| Formula | Symmetry | System | experiment | Functional | Remark | Result |
|---|---|---|---|---|---|---|
| monoclinic antimony oxysulfide (Sb$_2$OS$_2$) | C2/m, monoclinic | - | - | OFR2 | - | calculated lowest direct bandgap 1.349 eV |
| Ga2TeSe | P-3m1 | at 8 GPa | GaTe0.5Se0.5 (alloy, monoclinic, C2/m): band gap 1.8 eV (nanostructure, photoluminescence) | LDA | - | calculated energy gap 0.00 eV |
| monoclinic C$_5$FeO$_5$ | C2/c, monoclinic | - | - | PBEsol+DMFT | - | calculated energy gap 3.49 eV |
| MgAl2SiO6 | R-3 | - | - | RPA@r²SCAN | - | enthalpy of formation -3.11 eV per atom |
| monoclinic Ti$_2$HfN$_3$ | P2$_1$/m, monoclinic | - | - | PBEsol | - | enthalpy of formation -1.89 eV per atom |
| monoclinic In$_2$MgSe$_2$S$_2$ | C2, monoclinic | - | - | MACE-MPA-0+D3(BJ) (machine-learned potential) | without LO-TO splitting | highest Γ-point phonon frequency 334 cm^-1 |
| monoclinic TiRh$_{10}$Ge$_5$ | Pm, monoclinic | - | - | PET-OMAD-S (machine-learned potential) | - | modulus of rigidity (Hill average) 68.07 GPa; modulus of elasticity (Hill average) 183.1 GPa; polycrystalline Poisson's ratio ν (Hill average) 0.345; polycrystalline P-wave velocity 5.143 km/s; isotropic aggregate V$_S$ 2.503 km/s; Debye temperature (elastic) 349.4 K |
| Ca2PtAu | Amm2 | +2.4% uniaxial strain along [100] | - | HSE06 | - | mean atomic volume 24.6 Å^3/atom |
| rhombohedral VCr$_2$CdO$_6$ | R3, rhombohedral | R3 configuration, 12% heteroatomic pairs | - | r2SCAN | - | ρ 5.790 g/cm^3; average nearest-neighbor distance ⟨d$_{NN}$⟩ 1.952 angstrom; a 5.132 angstrom; cell length c 27.41 angstrom |
| hexagonal Al$_3$Zn$_2$NiY$_3$ | P$\bar{6}$2m, hexagonal | +2% [0001] uniaxial strain | - | vdW-DF3-opt1 | - | mean atomic volume 19.0 Å^3/atom |
| trigonal Co$_2$Rh$_3$Ru | P3m1, trigonal | - | - | r2SCAN | - | reflectance at 589 nm 76.76 %; optical constant n at 589 nm 2.545; imaginary refractive index (589 nm) 5.588; optical constant n at 193 nm 0.837; imaginary refractive index (193 nm) 2.064 |
| monoclinic Sn$_3$VS$_2$Se$_6$ | P2/m, monoclinic | - | - | r²SCAN+rVV10 | - | magnetic moment 0.09 Bohr magnetons per atom |